TiVO4 (titanium vanadium oxide) [Cmmm], neutral vacant Ti site (Va(Ti)), 24-atom supercell, elemental reference states
functional: PBEsol
E_form: 7.94 eV

WMoC (tungsten molybdenum carbide) [P3m1], (11-20) slab, t_film = 7.6 Å
functional: PBEsol
DOS within ~0.2 eV of EF: 0.725 states/eV per atom

MnBi2S2Te2 [R3m]
functional: rev-vdW-DF2
volume per atom: 27.1 Å^3/atom

InSe [R3m], sheet, 2 layers
functional: PBE+D3(BJ)
electron affinity: 4.55 eV
measured: InSe (layered, R3m): electron affinity = 4.45 eV (few layers)

tin (Sn) [Fm-3m], (111) slab, t_film = 8.2 Å
functional: PBE
surface energy per unit area: 0.30 J/m2
measured: Sn (I41/amd): mean surface energy = 0.68 J/m² (at the melting point)

TiHfPbCaO6 [Pm]
functional: PBEsol
compression modulus: 122 GPa

ordered W0.5Mo0.5B2 [R3m], Se atom occupying a B lattice site (SeB) (site 2 of 4), 1 in every 16 substituted
functional: LDA
substitution energy E_sub: 3.80 eV

zinc-blende indium antimonide, (110) slab, t_film = 11.5 Å
functional: LAK
computed energy gap: 0.89 eV
measured: bulk InSb (sphalerite, F-43m): band gap = 0.17 eV (300 K, direct)

Ce2NiSi3 [P-6m2]
functional: PBEsol
unit cell dimension a: 4.032 angstrom
cell parameter along the c axis: 7.880 angstrom
mass per unit volume: 6.335 g/cm3
average nearest-neighbor distance ⟨dNN⟩: 2.554 angstrom
minimum interatomic distance: 2.328 angstrom

PbPSe3 [P21/c], S atom occupying a Se lattice site (SSe) (site 1 of 3), 1 in every 24 substituted
functional: MACE-MPA-0 (machine-learned potential)
substitution energy E_sub: -0.15 eV

AgCuAl2 [Pmmm], neutral Al vacancy, 32-atom cell, from the pure elements
functional: r²SCAN
E_form: 0.09 eV

tungsten disulfide (WS2), neutral antisite S on the W sublattice (SW) in a sheet, supercell of 36 atoms
functional: r²SCAN
electron affinity: 4.87 eV

Ag-In-Sn compound Ag5InSn2 [Pmm2], Ga atom occupying a Sn lattice site (GaSn) (site 2 of 2), 12.5% Ga substitution
functional: r²SCAN
DOS within ~0.4 eV of EF: 0.279 states/eV per atom

Cu2Cd3Sn3O8 [C2], neutral Cd-on-Sn antisite (site 1 of 2), 32-atom cell
functional: HSE06+D3(BJ)-ATM
computed maximum gap around the Fermi energy: 1.295 eV
computed HOMO-LUMO gap: 1.295 eV

Au-Mg-Zn compound Au3Mg2Zn [P-3m1]
functional: PBEsol
computed energy gap: 0.00 eV

rock-salt LaSe [Fm-3m]
functional: LDA
volume per atom: 26.7 Å^3/atom
measured: volume = 27.82 Å³/atom (diffraction)

WMo3S8 [Pmm2], neutral Mo interstitial, 24-atom cell, from the pure elements
functional: rev-vdW-DF2
E_form: 2.43 eV

scheelite-type NaO4I [I41/a], (001) surface, 11.7 Å film
functional: SCAN
computed Eg^dir: 2.626 eV

diamond cubic silicon, neutral Li interstitial (Li(i)), supercell of 54 atoms
functional: PBEsol
maximum atomic displacement in the host lattice: 0.081 angstrom

ordered Hf0.25Zr0.25Ti0.5O2 [Pmm2], neutral vacant O site (VO) (site 5 of 8), supercell of 24 atoms
functional: HSE06
remark: doubtful
net spin magnetic moment per cell: 0.500 Bohr magnetons
largest local spin magnetic moment μ_spin: 0.078 Bohr magnetons

Rb2LiInCl6 (rubidium lithium indium chloride) [Fm-3m]
functional: r2SCAN+D3(BJ)
heat of formation: -1.99 eV per atom

chromium(II) fluoride (CrF2) [P21/c], O atom occupying a F lattice site (OF), doped with 4.17% oxygen and biaxially strained by -1.2% in the (100) plane
functional: PBE
net spin magnetic moment per cell: 47 Bohr magnetons
largest local spin magnetic moment μ_spin: 4.053 Bohr magnetons

hexagonal lanthanum oxide [P-3m1], (0001) slab, t_film = 6.2 Å
functional: TPSS
surface energy per unit area: 0.67 J/m2

aluminum (Al), (311)-oriented film, thickness ~11 Å, In replacing the outermost Al atoms
functional: MS2
remark: doubtful
DOS within ~0.2 eV of EF: 0.342 states/eV per atom